Simulation summary

[DFT-PBE] C₂HfSn (Cm, no. 8): atomic volume = 16.2 Å³ per atom
[SevenNet-0 (machine-learned potential)] CuNiZr (P6̄2m, no. 189) (remark: doubtful: it relaxed to a cell whose proportions differ from the given one's by over 8%): atomic volume = 15.1 Å³ per atom
[MACE-MPA-0 (machine-learned potential)] NbO₅Ta (Cm, no. 8): atomic volume = 14.5 Å³ per atom
[DFT-PBE] HfGeO4 (I-4m2): atomic volume = 12.9 Å³ per atom; vs expt.: HfGeO4 (I41/a): volume 10.34 Å³/atom (diffraction)
[DFT-PBE] AlCo₂Ti (P4/mmm, no. 123): atomic volume = 12.4 Å³ per atom
[SevenNet-l3i5 (machine-learned potential)] AgCdN (P6̄m2, no. 187): atomic volume = 18.7 Å³ per atom
[DFT-PBE] P₂Pb₂S₇ (C2, no. 5), -1% uniaxial strain along [001] (remark: doubtful: it relaxed to a cell whose proportions differ from the given one's by over 8%): atomic volume = 27.5 Å³ per atom
[DFT-r2SCAN] C₂Nb (P6/mmm, no. 191): atomic volume = 9.3 Å³ per atom